Cr3Si-type Nb3Al / rVV10 / net magnetization: 0.0 μB per atom
alpha-Al2O3 (R-3c, #167) / GGA-PBEsol / stiffness matrix element C33: 466 GPa / stiffness matrix element C44: 141 GPa / stiffness matrix element C66: 155 GPa; vs lab value: C33 497 GPa (sapphire (corundum), 298 K), C44 146.8 GPa (corundum, 298 K), C66 167 GPa (trigonal, single crystal)
monoclinic K2EuSiSe5 (P21/c, #14) / PBE+D3 / Eu spin moment: 6.76 Bohr magnetons
orthorhombic CaMgSi (Pnma, #62) / DFT-LDA / volume per atom: 22 Å^3/atom; vs lab value: volume 22.68 Å³/atom (100 K, diffraction)
2H-WSe2 / r2SCAN+rVV10 / binding energy per atom relative to free atoms: 5.21 eV/atom; vs lab value: cohesive energy 5.13 eV per atom (heats of formation)
cubic Ni2NbAl (Fm-3m, #225) / vdW-DF3-opt2 / ΔH_f: -0.5 eV/atom
312 MAX phase Ti3GeC2 / GGA-PBE / stiffness matrix element C33: 324 GPa / stiffness matrix element C44: 130 GPa / stiffness matrix element C66: 131 GPa
Cs3Sb2Br9 (P-3m1) / RPBE / volume per atom: 46 Å^3/atom; vs lab value: volume 37.80 Å³/atom (diffraction)
argyrodite (Ag8GeS6), on the r2SCAN structure / G0W0 and the Wannier-Mott model, for the lowest exciton, which may be dark or indirect (remark: with the binding by the Wannier–Mott model) / calculated optical band gap: 1.47 eV; vs lab value: band gap 1.39 eV (single crystal, photocurrent quantum yield spectra)
cotunnite-type BaH2 / rVV10 / volume per atom: 18 Å^3/atom; vs lab value: volume 18.54 Å³/atom (diffraction)
brucite Mg(OH)2 (P-3m1, #164) / revTPSS / cell parameter a: 3.160 angstrom / c-axis lattice parameter: 4.694 angstrom; vs lab value: a = 3.15, c = 4.77 Å (brucite)
pyrite FeS2 / optB86b-vdW / net magnetization: 0.0 μB per atom